Relaxed structures from a DFT study of ZnSe (F-43m) with Br on 1.56% of the Se sites (3.4×10²⁰ cm⁻³); periodic array of neutral dopants, at the undoped r2SCAN lattice

They can include metastable forms, forms that only their symmetry keeps from distorting, and reference structures, such as a clean host or a free molecule. Many lattices were held, and may come from another functional.

A doped cell (1 Br, 63 Se and 64 Zn atoms), relaxed in r2SCAN on the undoped crystal's lattice:
128
Lattice="0 11.333 11.333 11.333 0 11.333 11.333 11.333 0" pbc="T T T"
Se 1.426 1.397 1.407
Se 4.249 4.249 1.417
Se 7.084 7.084 1.417
Se 9.936 9.907 1.407
Se 4.258 1.417 4.25
Se 9.916 7.075 4.25
Se 12.759 9.907 4.231
Br 9.916 12.75 4.25
Se 7.083 4.25 4.251
Se 1.426 4.26 4.269
Se 4.25 7.083 4.255
Se 7.073 9.907 4.269
Zn 2.862 2.831 5.665
Zn 5.669 5.664 5.665
Zn 8.502 8.471 5.665
Zn 11.468 11.199 5.801
Se 7.083 1.417 7.083
Se 9.916 4.25 7.083
Se 4.252 4.253 7.086
Se 1.419 7.085 7.086
Se 7.08 7.081 7.086
Se 12.749 7.084 7.082
Se 4.248 9.914 7.086
Se 9.897 9.907 7.093
Se 15.582 9.917 7.082
Se 7.073 12.73 7.093
Se 12.759 12.769 7.093
Se 9.936 15.593 7.093
Zn 5.669 2.832 8.498
Zn 2.835 5.668 8.501
Zn 8.501 5.664 8.498
Zn 14.167 5.668 8.501
Zn 5.665 8.498 8.501
Zn 11.338 8.489 8.511
Zn 16.998 8.499 8.501
Zn 8.502 11.335 8.528
Zn 14.177 11.328 8.511
Zn 11.331 14.164 8.528
Se 9.916 1.417 9.908
Se 12.749 4.249 9.917
Se 7.08 4.253 9.915
Se 4.25 7.083 9.916
Se 9.911 7.083 9.916
Se 15.583 7.083 9.916
Se 1.419 9.914 9.915
Se 7.08 9.914 9.918
Se 12.749 9.917 9.916
Se 18.417 9.917 9.917
Se 4.25 12.745 9.916
Se 9.916 12.75 9.925
Se 15.583 12.755 9.916
Se 7.084 15.582 9.916
Se 12.753 15.586 9.918
Se 9.921 18.416 9.916
Zn 8.502 2.831 11.305
Zn 5.665 5.668 11.332
Zn 11.338 5.677 11.322
Zn 16.998 5.668 11.332
Zn 2.835 8.498 11.332
Zn 8.501 8.502 11.335
Zn 14.167 8.499 11.332
Zn 5.669 11.334 11.335
Zn 11.336 11.33 11.339
Zn 16.989 11.328 11.322
Zn 8.497 14.169 11.339
Zn 14.164 14.165 11.335
Zn 11.332 16.997 11.335
Se 9.897 4.26 12.74
Se 7.08 7.085 12.747
Se 4.252 9.914 12.747
Se 9.916 9.916 12.75
Se 7.083 12.749 12.75
Se 12.75 12.75 12.75
Se 18.406 12.769 12.74
Se 9.917 15.583 12.75
Se 15.581 15.586 12.747
Se 12.753 18.414 12.747
Se 12.749 7.082 12.75
Se 15.584 9.917 12.75
Zn 11.468 2.968 14.032
Zn 19.698 11.199 14.032
Zn 8.502 5.695 14.168
Zn 14.177 5.677 14.161
Zn 5.669 8.502 14.168
Zn 11.336 8.506 14.163
Zn 16.989 8.489 14.161
Zn 2.862 11.335 14.168
Zn 8.501 11.334 14.167
Zn 14.16 11.33 14.163
Zn 5.673 14.169 14.163
Zn 11.332 14.165 14.167
Zn 16.971 14.164 14.168
Zn 8.497 16.993 14.163
Zn 14.164 16.997 14.168
Zn 11.331 19.804 14.168
Se 9.916 7.092 15.583
Se 7.083 9.916 15.582
Se 12.75 9.916 15.584
Se 9.916 12.75 15.583
Se 15.575 12.75 15.583
Se 12.75 15.583 15.582
Se 18.406 15.593 15.564
Se 15.583 18.416 15.578
Zn 11.331 5.695 16.998
Zn 8.497 8.506 17.003
Zn 14.164 8.502 16.998
Zn 5.673 11.33 17.003
Zn 11.332 11.334 16.999
Zn 16.971 11.335 16.998
Zn 8.501 14.165 16.999
Zn 14.16 14.169 17.003
Zn 11.336 16.993 17.003
Zn 16.989 17.01 17.004
Zn 14.177 19.822 17.004
Zn 19.698 14.301 17.134
Se 9.917 9.916 18.416
Se 12.75 12.749 18.416
Se 15.584 15.582 18.415
Se 18.417 18.416 18.415
Zn 11.332 8.502 19.831
Zn 8.497 11.33 19.827
Zn 14.164 11.334 19.831
Zn 11.336 14.169 19.827
Zn 16.989 14.171 19.844
Zn 19.828 17.01 19.844
Zn 11.331 11.335 22.638
Zn 14.177 14.171 22.655
Zn 19.828 19.822 22.655
